Computed values

At the HSE06+D3 level, rhombohedral Bi2Te2Se (R-3m) shows a volume of 30.5 Å³/atom.
At the r2SCAN level, rhombohedral Li2CN2 (lithium carbodiimide) (R-3) shows a volume of 13.8 Å³/atom. In experiments on Li2CN2 (I4/mmm), the volume is 11.78 Å³/atom (diffraction).